Stillinger-Weber (force field) run on 4H-ZnS [P63mc], -1% uniaxial strain along [11-20] finished: volume per atom = 19.7 A^3/atom; vs observed: unstrained ZnS (4-layer polytype, P63mc): volume 19.81 Å³/atom (diffraction)
TM run on Ga2B4N3P3 [C222], on the lattice of Al2B4N3P3 finished: computed min. direct gap = 0.597 eV